Compound & Symmetry & Case & experiment & Functional & Remark & Result \\
\hline
hafnium monoboride (HfB) & Fm$\bar{3}$m & using the HfC cell parameters & - & optB88-vdW & - & density of states N(E) averaged over approximately E$_{F}$ ± 0.2 eV 0.501 states/eV per atom; Fermi velocity averaged over the Fermi surface 7.199 10⁵ m/s; shear modulus (VRH average) 119.0 GPa; modulus of elasticity (Hill average) 311.2 GPa; elastic tensor component C$_{11}$ 607.1 GPa; elastic tensor component C$_{12}$ 101.2 GPa \\
silicon carbide (SiC) & P6$_{3}$/mmc & - & - & PBEsol & - & density of states N(E) averaged over approximately E$_{F}$ ± 0.2 eV 0.105 states/eV per atom \\
TiW & Pm$\bar{3}$m & - & - & revPBE & - & density of states N(E) averaged over approximately E$_{F}$ ± 0.2 eV 1.688 states/eV per atom; Fermi velocity averaged over the Fermi surface 4.405 10⁵ m/s \\
TaMoSe4 & P-6m2 & +3% uniaxial strain along [11-20] & - & LDA & - & density of states N(E) averaged over approximately E$_{F}$ ± 0.2 eV 0.445 states/eV per atom \\
copper dialuminide (CuAl$_{2}$) & P$\bar{3}$m1 & - & - & PBE & - & density of states N(E) averaged over approximately E$_{F}$ ± 0.2 eV 0.270 states/eV per atom; Fermi velocity averaged over the Fermi surface 9.402 10⁵ m/s \\
YHg & Pm-3m & +2% biaxial strain in the (001) plane & - & LDA & - & density of states N(E) averaged over approximately E$_{F}$ ± 0.2 eV 1.155 states/eV per atom; Fermi velocity averaged over the Fermi surface 3.234 10⁵ m/s; strain-induced change in total energy 4.386 meV/atom; average in-plane stress (tensile positive) 1.486 GPa \\
Mg2ScTa & Pmm2 & +2% biaxial strain in the (001) plane & - & PBEsol & - & density of states N(E) averaged over approximately E$_{F}$ ± 0.2 eV 0.912 states/eV per atom; strain-induced change in total energy 4.768 meV/atom; average in-plane stress (tensile positive) 2.249 GPa \\
BaSrZrRuO6 & Pmmm & - & - & PBE & - & density of states N(E) averaged over approximately E$_{F}$ ± 0.2 eV 0.237 states/eV per atom; degree of spin polarisation around E$_{F}$ -65.10 %; largest atomic spin magnetic moment 1.378 Bohr magnetons \\
ordered Sn$_{3}$P$_{0.5}$As$_{1.5}$ & R$\bar{3}$m & - & - & PBE & doubtful & density of states N(E) averaged over approximately E$_{F}$ ± 0.2 eV 0.256 states/eV per atom \\
CrReO$_{6}$ & P4mm & using the CrMoO$_{6}$ cell parameters & - & PBEsol & - & density of states N(E) averaged over approximately E$_{F}$ ± 0.2 eV 0.334 states/eV per atom; degree of spin polarisation around E$_{F}$ 16.99 %; largest atomic spin magnetic moment 0.143 Bohr magnetons \\
RuFe2Pt & P4/mmm & - & - & SCAN & not the ground state & density of states N(E) averaged over approximately E$_{F}$ ± 0.2 eV 0.973 states/eV per atom; degree of spin polarisation around E$_{F}$ -54.77 %; largest atomic spin magnetic moment 3.364 Bohr magnetons \\
TaReS$_{4}$ & P$\bar{6}$m2 & - & - & TPSS & - & density of states N(E) averaged over approximately E$_{F}$ ± 0.2 eV 0.691 states/eV per atom \\
gray tin (tin) & - & - & C11 69 GPa (cubic, single crystal), C12 29 GPa (diamond), C44 32 GPa (inelastic neutron scattering data); Sn (tetragonal (white tin), I41/amd): Young's modulus 53 GPa; Sn (tetragonal, I41/amd): shear modulus 18.4 GPa & r2SCAN & - & density of states N(E) averaged over approximately E$_{F}$ ± 0.2 eV 0.027 states/eV per atom; shear modulus (VRH average) 25.57 GPa; modulus of elasticity (Hill average) 64.15 GPa; elastic tensor component C$_{11}$ 67.67 GPa; elastic tensor component C$_{12}$ 31.53 GPa; elastic tensor component C$_{44}$ 32.26 GPa \\
MgLa$_{2}$Ni$_{2}$ & P4/mbm & +2% biaxial strain in (001), no Poisson relaxation & - & PBEsol & doubtful & density of states N(E) averaged over approximately E$_{F}$ ± 0.2 eV 0.815 states/eV per atom; strain-induced change in total energy 6.914 meV/atom \\
palladium(II) bromide (PdBr$_{2}$) & - & nanosheet, using the NiBr$_{2}$ cell parameters & - & PBEsol & - & density of states N(E) averaged over approximately E$_{F}$ ± 0.2 eV 1.751 states/eV per atom \\
W$_{3}$Ti$_{2}$ & Fmmm & - & - & PBE & - & density of states N(E) averaged over approximately E$_{F}$ ± 0.2 eV 1.187 states/eV per atom \\
ZrPdSe4 & P2/m & - & - & r2SCAN+rVV10 & - & density of states N(E) averaged over approximately E$_{F}$ ± 0.2 eV 0.221 states/eV per atom \\
body-centered tetragonal indium & - & - & - & PBE & - & density of states N(E) averaged over approximately E$_{F}$ ± 0.2 eV 0.469 states/eV per atom; Fermi velocity averaged over the Fermi surface 14.33 10⁵ m/s \\
ordered TiSi$_{0.5}$Ge$_{0.5}$ & Pmmm & - & - & PBEsol & - & density of states N(E) averaged over approximately E$_{F}$ ± 0.2 eV 0.588 states/eV per atom \\
NiAg$_{3}$ & P4/mmm & uniaxially strained by -1.5% along [110] & - & PBEsol & doubtful & density of states N(E) averaged over approximately E$_{F}$ ± 0.2 eV 0.562 states/eV per atom \\
cobalt distannide (CoSn$_{2}$) & I4/mcm & +3% biaxial strain in (001), no Poisson relaxation & - & revPBE & - & density of states N(E) averaged over approximately E$_{F}$ ± 0.2 eV 0.520 states/eV per atom \\
NbWS$_{2}$Te$_{2}$ & P$\bar{6}$m2 & +1.8% [11$\bar{2}$0]/[1$\bar{1}$00] shear strain & - & PBE+D3(BJ) & - & density of states N(E) averaged over approximately E$_{F}$ ± 0.2 eV 0.661 states/eV per atom; strain-induced change in total energy 0.658 meV/atom; shear stress 0.694 GPa \\
TiTa & Pm-3m & - & - & PW91 & - & density of states N(E) averaged over approximately E$_{F}$ ± 0.2 eV 1.957 states/eV per atom; Fermi velocity averaged over the Fermi surface 3.821 10⁵ m/s \\
PbSi4C4Sn & P3m1 & +2.4% biaxial strain in the (0001) plane & - & rev-vdW-DF2 & - & density of states N(E) averaged over approximately E$_{F}$ ± 0.2 eV 0.189 states/eV per atom; average in-plane stress (tensile positive) 7.280 GPa \\
TaTi$_{3}$Si$_{4}$ & Pmmm & +1% biaxial strain in (100), no Poisson relaxation & - & PBE & - & density of states N(E) averaged over approximately E$_{F}$ ± 0.2 eV 0.629 states/eV per atom; strain-induced change in total energy 2.603 meV/atom; average in-plane stress (tensile positive) 2.984 GPa \\
β-nickel monoaluminide & - & - & - & AM05 & - & density of states N(E) averaged over approximately E$_{F}$ ± 0.2 eV 0.426 states/eV per atom \\
LiPdGa$_{2}$ & Fm$\bar{3}$m & - & - & r2SCAN & - & density of states N(E) averaged over approximately E$_{F}$ ± 0.2 eV 0.213 states/eV per atom; Fermi velocity averaged over the Fermi surface 11.19 10⁵ m/s \\
LaIn$_{3}$ & Pm$\bar{3}$m & - & - & PBEsol & - & density of states N(E) averaged over approximately E$_{F}$ ± 0.2 eV 0.525 states/eV per atom; shear modulus (VRH average) 32.88 GPa; modulus of elasticity (Hill average) 83.09 GPa; elastic tensor component C$_{11}$ 97.41 GPa; elastic tensor component C$_{12}$ 39.17 GPa; elastic tensor component C$_{44}$ 35.65 GPa \\
PtCu & Pmmn & - & - & TPSS & - & density of states N(E) averaged over approximately E$_{F}$ ± 0.2 eV 0.770 states/eV per atom; Fermi velocity averaged over the Fermi surface 3.655 10⁵ m/s \\
CuInBi & I4mm & - & - & PBE & - & density of states N(E) averaged over approximately E$_{F}$ ± 0.2 eV 0.419 states/eV per atom \\
ordered Ba$_{0.5}$Sr$_{0.5}$NbO$_{3}$ & P4/mmm & under an applied pressure of 5 GPa & - & WC & - & density of states N(E) averaged over approximately E$_{F}$ ± 0.2 eV 0.250 states/eV per atom \\
Zr$_{2}$VRu$_{3}$Si$_{3}$ & Amm2 & - & - & TPSS & - & density of states N(E) averaged over approximately E$_{F}$ ± 0.2 eV 0.601 states/eV per atom; degree of spin polarisation around E$_{F}$ 24.00 %; largest atomic spin magnetic moment 1.099 Bohr magnetons \\